DFT results

Ta2Te3 [R-3m] by r2SCAN+rVV10 -> mass density 10.06 g/cm3, E_coh 5.03 eV/atom
ScIrTe [F-43m], (331) slab by r²SCAN -> γ_surf 1.24 J m⁻²
ZrIr2Pt [P4/mmm], (111) slab, sites: 2 by RPA, on RPBE's structures -> CO adsorption energy E_ads calculated within the random-phase approximation (RPA) -1.87 eV
La29As24Te4Se3 [C2/m] by r2SCAN+rVV10 -> ΔHf -1.86 eV/atom
Co2GeSe [Pmc21] by r2SCAN+rVV10 -> ΔHf -0.10 eV/atom
Zn8In3Ga5O20 [R3m] by DD-RSH-CAM with spin-orbit coupling -> calculated DD-RSH-CAM minimum direct gap minus fundamental gap 0.00 eV
HgInS2 [R-3m] by r²SCAN -> mean atomic volume 21.6 Å³/atom
NaAlSe2 [Cc] by HSE06 -> calculated energy band gap 3.29 eV
LiBeN [Cmce], (100) slab by r²SCAN -> ionization energy 3.04 eV
V3Ni2Si [Fd-3m], (110) slab, treated as non-magnetic by PBEsol -> γ_surf 2.61 J m⁻²
Pd6B [C2/c], (001) slab by r2SCAN+rVV10 -> electron work function 5.10 eV
KNaCaY2ZrSb2TeBr2 [P4/nmm] by LDA -> ΔHf -1.35 eV/atom
YBi2Mn3O11 [Pn-3], (111) slab by r²SCAN -> γ_surf 0.76 J m⁻²
mazorite (Ba3(PO4)2) by r²SCAN -> mean atomic volume 14.7 Å³/atom; vs expt.: volume 14.64 Å³/atom (diffraction)
LuMn23Co24 [I4/mmm] by r²SCAN -> ΔHf -0.10 eV/atom
LaZrN2 [R-3m] by r²SCAN -> shear modulus μ 117 GPa, Young's modulus (Y) 292 GPa
Hf2In2N [P-3m1] by r²SCAN -> mean atomic volume 18.5 Å³/atom
ScAsS [P4/nmm], (101) slab by r2SCAN+rVV10 -> electron work function 5.20 eV
Pd2PtGe3 [Pnma] by r²SCAN -> shear modulus μ 58 GPa, Young's modulus (Y) 154 GPa
TaSbO4 [Cc] by G0W0 with spin-orbit coupling -> calculated energy band gap 4.19 eV; vs expt.: TaSbO4 (phase not stated): band gap 3.7 eV (powder)
MgBe4Se2S3 [Cmc21] by r2SCAN+rVV10 -> mass density 3.09 g/cm3, energy relative to competing phases 65 meV per atom, E_coh 4.36 eV/atom
Nb4N5 [P-4m2] by r²SCAN -> mass density 7.65 g/cm3, energy relative to competing phases 89 meV per atom, E_coh 6.69 eV/atom, density of states at the Fermi level 0.31 per eV per atom
Mg3HfTa6O20 [Cmm2] by HSE06 -> calculated smallest direct gap 4.60 eV, mass density 7.97 g/cm3, energy relative to competing phases 12 meV per atom
Y3ThN4 [Pm-3m] by r²SCAN -> shear modulus μ 114 GPa, Young's modulus (Y) 280 GPa
HfZr4N6 [Cmcm] by r²SCAN -> net spin moment 0.00 μB/atom
Mn2PtB2 [Cmmm] by r²SCAN -> bulk modulus K 184 GPa
Hf2ReIr [Amm2] by r²SCAN -> net spin moment 0.00 μB/atom
μ-phase Ta7Fe6, (01-15) slab by r²SCAN -> γ_surf 2.99 J m⁻²
orthorhombic Cr2Mo3O12 by r²SCAN -> mean atomic volume 16.0 Å³/atom
ZnSBr2 [R3m] by r²SCAN -> mass density 3.30 g/cm3, energy relative to competing phases 41 meV per atom, E_coh 2.50 eV/atom
Ni12Cu2Al13Ge2 [P-3m1] by r²SCAN -> ΔHf -0.54 eV/atom
CdBe4Te5 [Pmn21] by r²SCAN -> mass density 5.27 g/cm3, energy relative to competing phases 37 meV per atom, E_coh 3.21 eV/atom